Computed values

crystal; system; method; calculated direct band gap [eV]; median optical excitation energy [eV]; experimental value
2H beta-GaSe; -0.5% [0001] uniaxial strain; B3LYP; 2.165; 5.929; unstrained GaSe (P63/mmc): smallest direct gap 1.97 eV (powder, diffuse reflectance)